## CuS2 (Pnnm)
r2SCAN+rVV10 results
average volume per atom: 16 A^3/atom
experimental value: CuS2 (P21): volume 15.50 Å³/atom (293 K, diffraction)

## CuRh(SO4)2 (C2/m, no. 12)
HSE06 results
average volume per atom: 13 A^3/atom

## Gd3AlO (Pm-3m, no. 221)
r2SCAN results
average volume per atom: 22 A^3/atom

## InTa3N4 (Pm-3m, no. 221)
PBEsol results
average volume per atom: 11 A^3/atom

## SrPb2SnTe4 (P4/mmm, no. 123)
r2SCAN+rVV10 results
average volume per atom: 34 A^3/atom

## LiBeBO3 (P2_1/c, no. 14)
PBE0 results
average volume per atom: 8 A^3/atom
experimental value: LiBeBO3 (P-1): volume 8.54 Å³/atom (293 K, diffraction)

## NaGeIO6 (P312, no. 149)
r2SCAN results
average volume per atom: 12 A^3/atom

## MgGa2SiN4 (I-42m, no. 121)
r2SCAN results
average volume per atom: 11 A^3/atom

## Sc3Mg2Tc (Cmmm, no. 65)
revTPSS results
average volume per atom: 21 A^3/atom

## Ag2GaBO4 (I-4)
r2SCAN results
average volume per atom: 11 A^3/atom

## Ge3Te4 (R-3m)
r2SCAN+rVV10 results
average volume per atom: 27 A^3/atom

## orthorhombic Y2TiO5
HSE06 results
average volume per atom: 13 A^3/atom

## Sc2Zr (C2/m, no. 12)
r2SCAN results
average volume per atom: 24 A^3/atom

## K2NaTiOF5 (I4mm, no. 107)
r2SCAN results
average volume per atom: 14 A^3/atom

## Ag3SnTe3 (P21/c)
HSEsol results
average volume per atom: 30 A^3/atom

## Sr2AlO4 (I4/mmm, no. 139)
r2SCAN results
average volume per atom: 13 A^3/atom